DFT results

hexagonal SnCdEu [P6<sub>3</sub>mc, #186], (10-10) slab, film thickness 8.5 Å by DFT (PBEsol) → spin polarisation in the vicinity of the Fermi level 75.94 %, max. atomic spin moment m<sub>s</sub> 6.902 Bohr magnetons
rhombohedral BiAsSe<sub>3</sub> [R3m, #160], sheet, 1L nanosheet by HISS → E<sub>vac</sub> − E<sub>VBM</sub> 6.35 eV
rhombohedral Zn<sub>3</sub>Mg<sub>2</sub>S<sub>4</sub>Te [R3m, #160], (11-20) slab, film thickness 3.9 Å by DFT (PBEsol) → surface energy per unit area 0.27 J m-2
PtS2 [R-3m], sheet, 2 layers by SCAN (remark: doubtful) → m<sub>e</sub>* 0.52 m0
orthorhombic Bi<sub>2</sub>Se<sub>2</sub>Te [Immm, #71], (100) slab, film thickness 10.6 Å by HSE06 hybrid DFT → calculated VBM–CBM gap 0.81 eV; vs experiment: bulk Bi2Se2Te (alloy, R-3m): band gap 0.25 eV (ARPES at 10-80 K)
monoclinic Ti<sub>2</sub>SiO<sub>6</sub> [Cc, #9] by r2SCAN meta-GGA (remark: doubtful) → hole effective mass m<sub>h</sub>* harmonically averaged over directions 2.597 m0
Hf6NS [P-31c], neutral S vacancy, 32-atom cell, from the pure elements by DFT (PBEsol) → formation energy 3.37 eV
tetragonal CuAg<sub>2</sub> [P4/nmm, #129], (001) slab, film thickness 11.1 Å by HSE06 hybrid DFT (remark: doubtful) → vacuum work function 4.07 eV
rhombohedral SnPb<sub>2</sub>Br<sub>6</sub> [R-3m, #166], neutral antisite Pb on the Br sublattice (site 2 of 3), cell size N<sub>atoms</sub> = 36 by DD-RSH-CAM → calculated energy gap between occupied and unoccupied states 1.500 eV, total magnetization of the cell 3 Bohr magnetons, max. atomic spin moment m<sub>s</sub> 1.031 Bohr magnetons
orthorhombic TlPS<sub>3</sub> [Immm, #71], (110) slab, film thickness 20.5 Å by DFT (PBEsol) → E<sub>vac</sub> − E<sub>VBM</sub> 5.67 eV
orthorhombic dicalcium cuprate [Immm, #71], (100) slab, film thickness 9.7 Å by DFT (PBEsol) → vacuum work function 3.04 eV
monoclinic AlCu<sub>2</sub>Eu [C2/m, #12] by HISS → DOS within ~0.4 eV of E<sub>F</sub> 0.375 states/eV per atom, spin polarisation in the vicinity of the Fermi level -1.42 %, max. atomic spin moment m<sub>s</sub> 6.988 Bohr magnetons